Simulation summary

Na2O4PTl(100) surface (I-42m), 11.2 Å thin film / HSE / calculated bandgap: 3.6 eV
ruthenium diboride (RuB2) (Pmmn) / r²SCAN / unit cell dimension a: 2.870 angstrom / unit-cell parameter b: 4.646 angstrom / lattice parameter c: 4.040 angstrom; vs lab value: a = 2.866 Å (powder XRD, on the paper's own axes)
SnZr3 (Pm-3m), As incorporated on the Sn sublattice (As_Sn), 1 out of 8 / LDA / density of states within about 0.4 eV of the Fermi energy: 1.180 states/eV per atom
In3Se8TiZr3 (R-3m) / GGA-PBEsol / unit cell dimension a: 7.329 angstrom / lattice parameter c: 23.60 angstrom
MgPb2S3 (Immm) / GGA-PBEsol / Debye temperature from elastic constants: 254.6 K
O3Sn2Zn (Pmmn) / rVV10 / hole conductivity effective mass (directional harmonic mean): 0.662 mₑ / modulus of rigidity (Hill average): 15.84 GPa / Young's modulus (Voigt–Reuss–Hill average): 40.14 GPa / ν (Hill average): 0.267
Mn3Co2IrSi6 (C2/m) / LDA (remark: doubtful: it includes the strain energy of another functional's geometry) / mixing energy relative to MnCoSi2 and MnIrSi2 in the P4/mmm structure: 12.61 meV per atom
Ni3RuV4Zr4 (Amm2) / HISS / density of states within about 0.4 eV of the Fermi energy: 0.731 states/eV per atom
Rb2MgCl2Br2 (I4/mmm), (100) surface, 12.5 Å film / HSE / average distance from each atom to its closest neighbor: 2.808 angstrom / film thickness t from the outermost nuclear positions: 10.30 angstrom / minimum interatomic distance: 2.437 angstrom
SnGe2 (I-4m2), (100) surface, 6.3 Å film, hydrogen-capped / HSE12+SOC / calculated bandgap: 1.6 eV
KPbP (P63mc), neutral Pb vacancy, 24-atom cell, from the pure elements / r²SCAN+rVV10 / ΔEf: 2.9 eV
yttrium nickelate (YNiO3) (Pnma), (100)-oriented surface, 8.2 Å thin film / r²SCAN+rVV10 / surface energy γ: 1.8 J/m^2
SbSc2Se(001) surface (Pnma), 6.7 Å thin film / r²SCAN+SOC / density of states within about 0.2 eV of the Fermi energy: 1.188 states/eV per atom
AsNbNi(001) surface (Pnma), 14.4 Å thin film / GGA-PBEsol / density of states within about 0.2 eV of the Fermi energy: 0.559 states/eV per atom
Mg3BN3 (P4/mmm) / HSEsol / calculated max. energy gap near EF: 1.105 eV / calculated energy gap between occupied and unoccupied states: 1.105 eV
SeTeZr (P63mc), 2D sheet, 1L / HSE06+D3(BJ) / calculated minimum direct band gap: 0.994 eV